DFT results

HSEsol run on scrutinyite-type SnO2 finished: theoretical electronic band gap = 2.9 eV; vs lab value: SnO2 (Pbcn): band gap 3.74 eV (film, optical transmission)
PBE+D3(BJ) run on Ta2NbSe2Te4 [Cm, monoclinic] finished: unit-cell parameter a = 14.12 angstrom, lattice constant b = 3.524 angstrom, c lattice constant = 8.987 angstrom, D_calc = 8.814 g cm⁻³, average nearest-neighbor distance ⟨d_NN⟩ = 2.642 angstrom, ∠(a, c) of the conventional cell = 108.8 °
HSEsol run on KMgBi [P4/nmm, tetragonal] finished: theoretical direct band gap = 1.002 eV; vs lab value: band gap 0.02 eV (single crystal, 5.2 K, scanning tunnelling spectroscopy)
GGA-PBEsol run on TiTaC2 [R-3m, rhombohedral], +0.5% (0001) biaxial strain finished: ε_zz (z normal to the (0001) plane) = -0.322 %
r²SCAN run on B2 FeRh [Pm-3m, cubic] (remark: without LO-TO splitting) finished: top zone-centre optical mode = 204 cm^-1
mBJ run on Al2ZrO5 [Cmcm] finished: hole effective mass (harmonic mean over directions) = 1.458 m0
GGA-PBEsol run on Ag2HCl [R-3m, rhombohedral] (remark: doubtful: the gap is so narrow that the bands may be inverted) finished: hole effective mass (harmonic mean over directions) = 0.060 m0
RPBE run on MgCAg3 [Pm-3m, cubic] finished: atomic volume = 17 A^3/atom
r²SCAN run on CdMnSe2 [P-3m1, trigonal] (remark: not the ground state) finished: ΔH_f = -0.7 eV/atom
MACE-MPA-0 (machine-learned potential) run on In3Ga5N8 [Pm, monoclinic], +1.5% (001) biaxial strain finished: energy relative to the unstrained structure = 4.739 meV atom⁻¹, average of the two in-plane principal stresses (tension taken as positive) = 3.788 GPa
SCAN run on WAg [Cmmm, orthorhombic] finished: atomic volume = 16 A^3/atom
SevenNet-0 (machine-learned potential) run on Al6P5As [P3m1] finished: atomic volume = 21 A^3/atom
GGA-PBEsol run on ScGa2Al3N6 [P3m1, trigonal] finished: D_calc = 4.251 g cm⁻³, average nearest-neighbor distance ⟨d_NN⟩ = 1.923 angstrom, unit-cell parameter a = 3.192 angstrom, c lattice constant = 15.47 angstrom, average nearest-neighbor distance at the 4-coordinate Sc site = 2.032 angstrom
PW91 run on Li2MnV3O8 [R3m, rhombohedral], P = 4 GPa finished: average electron effective mass = 1.67 m0
GGA-PBEsol run on SnGeO4 [Pmn2_1, orthorhombic], under uniaxial strain of +1.5% in the [100] direction finished: distance from Ge to its farthest first-shell neighbor = 1.979 angstrom, mean strain normal to the load axis = -0.516 %
r²SCAN+rVV10 run on PbZrO3 [I4/m] finished: atomic volume = 17 A^3/atom; vs lab value: PbZrO3 (Pbam): volume 14.27 Å³/atom (100 K, diffraction)